Simulation summary

| crystal | space group | case | theory | remark | volume per atom [Å3/atom] | experiment |
|---|---|---|---|---|---|---|
| La2YSbP | Pmc21 | - | PET-MAD-S 1.6 (machine-learned potential) | - | 28.8 | - |
| Na2HF | P4/mmm | - | PET-MAD-S 1.6+D3(BJ) (machine-learned potential) | - | 12.2 | - |
| LiMnIrO6 | P-31c | - | DFT-r2SCAN | doubtful | 10.6 | - |
| La4PtO8 | Cmmm | at 6 GPa | DFT-r2SCAN | - | 13.9 | - |
| Ta2WMo6 | C2/m | +2% uniaxial strain along [001] | DFT-r2SCAN | - | 16.2 | - |
| ordered Sr0.5Ca0.5SnO3 | P4/mmm | - | SevenNet-0 (machine-learned potential) | - | 13.7 | - |
| Sn4SiCGe4 | P1 | +0.5% biaxial strain in the (001) plane | PET-OMAD-S (machine-learned potential) | - | 23.8 | - |
| AgSiBi2Te4 | P2/m | at 2 GPa | DFT-r2SCAN | - | 28.1 | - |
| ordered ZnS0.5Se0.25Te0.25 | C2 | - | PET-OMAD-S (machine-learned potential) | - | 22.0 | - |
| NbMoSi2C4 | P3m1 | - | r²SCAN+SOC | - | 12.0 | - |
| Nb2Se3 | P21/m | +3.6% biaxial strain in the (100) plane | DFT-HSE06 | - | 21.2 | unstrained Nb2Se3 (P21/m): volume 20.02 Å³/atom (diffraction) |
| ordered Ge0.75Si0.25 | P21/m | -1% biaxial strain in the (001) plane | DFT (LDA) | - | 20.9 | - |
| ScInSeTe2 | R-3m | R-3m order with 0% unlike pairs | rev-vdW-DF2 | - | 28.3 | - |
| Heusler TiRu2Ga | Fm-3m | - | DFT-PBEsol | - | 13.7 | - |
| nine-layer rhombohedral barium ruthenium trioxide | - | +2% biaxial strain in the (0001) plane | DFT-PBEsol | - | 13.8 | unstrained BaRuO3 (R-3m): volume 13.78 Å³/atom (diffraction) |
| Zr2V2B3 | C2/m | +2% biaxial strain in the (010) plane | DFT-PBEsol | - | 13.7 | - |
| V4Re5 | I4/mmm | - | DFT-r2SCAN | - | 14.0 | - |
| MnSn6 | Cmcm | at 3 GPa | DFT-r2SCAN | - | 24.2 | - |
| trinickel nitride | P6322 | +1% uniaxial strain along [1-100] | DFT-HSE06 | - | 9.6 | - |
| Cs2AgAuS2 | P-6m2 | - | DFT-r2SCAN | - | 29.4 | - |
| Nb8Au | I4/mmm | +1% biaxial strain in the (001) plane | PET-OMAD-S (machine-learned potential) | - | 17.6 | - |
| In2Al5As4Sb3 | R3m | +0.75% uniaxial strain along [0001] | PET-OMat-S (machine-learned potential) | - | 28.0 | - |
| WRu8 | I4/mmm | - | PET-OMat-S (machine-learned potential) | - | 14.1 | - |
| Mo3S4Se2 | Cm | -1.5% biaxial strain in the (001) plane | rev-vdW-DF2 | - | 18.3 | - |
| tetragonal calcium titanium trioxide | - | +0.8% uniaxial strain along [100] | DFT-r2SCAN | - | 11.3 | unstrained CaTiO3 (I4/mcm): volume 11.76 Å³/atom (298 K, diffraction) |
| Sn8Pb | I4/mmm | - | DFT-r2SCAN | - | 27.8 | - |
| molybdenum diphosphide | Cmc21 | -0.75% uniaxial strain along [100] | DFT-PBEsol | - | 14.3 | - |
| AlBr2I | C2/m | - | rev-vdW-DF2 | - | 29.8 | - |
| KRhF6 | R-3 | +2% biaxial strain in the (10-10) plane | PET-OMat-S (machine-learned potential) | - | 16.3 | - |
| HfZrS2Se2 | P2/m | - | DFT (LDA) | - | 21.9 | - |
| FeNi5As | P4/mmm | - | PET-OMat-S (machine-learned potential) | - | 12.1 | - |
| ZrTaSiSn | P3m1 | - | DFT-PBEsol | - | 20.0 | - |